Simulation summary

At the r²SCAN level, EuAuSn intermetallic (space group Imm2) shows a cell volume per atom of 25 Å³/atom. Experiment gives EuAuSn (Imm2) a volume of 25.10 Å³/atom (diffraction).